Sc2Ge2Te5 (P-3m1), +1% axial strain in the [11-20] direction / DFT-LDA (remark: doubtful) / CBM effective mass 0.45 m_e
MoP (P-6m2) / DFT-LDA / volume 13.9 A^3/atom [observed: volume 14.35 Å³/atom (diffraction)]